Within MACE-MPA-0+D3(BJ) (machine-learned potential), ordered W₀.₇₅Mo₀.₂₅STe₀.₇₅Se₀.₂₅ (space group Pm) is found to have a bulk modulus of 60 GPa. The (100) surface of PbCdTe₂ (space group Pmn2₁) (9.1 Å thick film) was studied in GGA-PBE, where its mean NN distance equals 2.998 Å, its vertical distance between the film's topmost and bottommost nuclei equals 7.980 Å and its minimum nearest-neighbour distance equals 2.898 Å. The (101̄0) surface of MgScPtSi (space group P6₃mc) (11.2 Å thick film) was studied in DFT-LDA, where its work function equals 2.81 eV. The (100) surface of ordered Zr₀.₅Ti₀.₅Ge₀.₅Si₁.₅ (space group C2) (8.7 Å thick film) was studied in GGA-PBEsol, where its mean NN distance equals 2.561 Å, its vertical distance between the film's topmost and bottommost nuclei equals 6.504 Å and its minimum nearest-neighbour distance equals 2.462 Å. The (112̄0) surface of greenockite (CdS) (12.4 Å thick film) was studied in Stillinger-Weber (force field), where its surface energy σ equals 0.92 J/m^2. The (100) surface of ordered Mg₀.₈Zn₀.₂O (space group C2/m) (8.6 Å thick film) was studied in WC, where its E_vac − E_VBM equals 4.11 eV. Within GGA-PBEsol, the (112̄0) surface of ordered In₀.₂₅Ga₀.₅Al₀.₂₅Sb (space group P3m1) (6.6 Å thick film) is found to have a theoretical E_g^dir of 0.469 eV. Ta₆NbSbN₈O₈ (space group P1) was studied in LAK (remark: doubtful: it includes the strain energy of another functional's geometry), where its ΔE_f equals -1.97 eV/atom. Within DFT-LDA, neutral antisite sulfur on the tungsten sublattice (site 1 of 2) in NbW₂MoS₈ (space group Pmm2) (24-atom cell, μ_i = μ_i(pure element)) (remark: doubtful: it includes the strain energy of another functional's geometry) is found to have an E_f of 4.28 eV. NbW₃ (space group P4/mmm) was studied in GGA-PBEsol, where its cell volume per atom equals 16.1 Å³/atom. Within LAK, Sn₃Ge₂Si (space group P3m1) is found to have a density of states N(E) averaged over approximately E_F ± 0.4 eV of 0.096 states/eV per atom. A sheet of Hf2ZrS6 (space group R-3) (2 layers) was studied in HSE06@PBE, where its electron affinity equals 4.85 eV. A sheet of alpha-SnSe (space group Pnma) (2 layers) was studied in rev-vdW-DF2, where its electron affinity equals 3.73 eV. Experiment gives SnSe (orthorhombic (GeS-type, Pnma)) an electron affinity of 4.03 eV ((100) face, photoemission plus optical absorption). The (110) surface of B2 MgAu (space group Pm-3m) (11.5 Å film) was studied in GGA-PBEsol, where its mean NN distance equals 2.793 Å, its vertical distance between the film's topmost and bottommost nuclei equals 9.363 Å and its minimum nearest-neighbour distance equals 2.749 Å. The (001) surface of FeB-type HfSi (space group Pnma) (7.8 Å thick film) was studied in r2SCAN meta-GGA (remark: doubtful: it includes the strain energy of another functional's geometry), where its surface energy σ equals 2.50 J/m^2. An arsenic substitutional on sulfur in cinnabar (HgS) (on 1 of 12 sublattice sites) was studied in GGA-PBEsol (remark: doubtful: the moment doesn't fit the electron count, so bands are partly filled on this k-mesh), where its cell spin magnetic moment equals 0.774 Bohr magnetons and its largest atomic spin magnetic moment equals 0.161 Bohr magnetons. Within GGA-PBEsol, the (100) surface of WMoN2 (space group Imm2) (7.1 Å film) is found to have a density of states N(E) averaged over approximately E_F ± 0.2 eV of 0.640 states/eV per atom. A sheet of In4Te2SeS was studied in PBE+D3(BJ) (remark: doubtful: it includes the strain energy of another functional's geometry), where its ΔE_mix vs. isostructural 2D In₂TeSe and 2D In₂TeS equals -0.439 meV/atom. Within GGA-PBE, the (112̄0) surface of Co₂Pd (space group P3̄m1) (5.3 Å thick film) is found to have a density of states N(E) averaged over approximately E_F ± 0.2 eV of 1.072 states/eV per atom, a DOS spin polarization near E_F of -71.44 % and a largest atomic spin magnetic moment of 1.998 Bohr magnetons. Within GGA-PBEsol, Sn substituting for P in Ga4N3P (space group P3m1) (1 in 4) is found to have a density of states N(E) averaged over approximately E_F ± 0.4 eV of 0.129 states/eV per atom. Within GGA-PBEsol, an arsenic substitutional on germanium (next to 4 Si) in Ge₂Si (space group F222) (biaxial ε_∥ = -1% in (110) ({100} in cubic indices), 25% As) is found to have a lattice parameter a of 5.551 Å, a lattice parameter b of 5.763 Å, a c of 16.58 Å, a mean dopant–neighbour distance over the 4 closest atoms of 2.419 Å and an atomic volume change ΔΩ/Ω_0 of 2.004 %. Within PET-OMat-S (machine-learned potential), the (010) surface of HfTa2NbC4 (space group C2/m) (4.8 Å film) is found to have a surface energy σ of 3.19 J/m^2. A gallium substitutional on silicon (site 5 of 5) in ordered Ge₀.₃₇₅Si₀.₆₂₅ (space group Pm) (on 1 of 20 sublattice sites) was studied in revPBE (remark: doubtful: it includes the strain energy of another functional's geometry), where its ΔE_sub equals 0.37 eV. Within GGA-PBE, CoNiSi₂ (space group Pmm2) is found to have a density of states N(E) averaged over approximately E_F ± 0.2 eV of 0.362 states/eV per atom, an average electron speed at the Fermi level of 3.962 10⁵ m/s, a DOS spin polarization near E_F of -30.06 % and a largest atomic spin magnetic moment of 0.374 Bohr magnetons.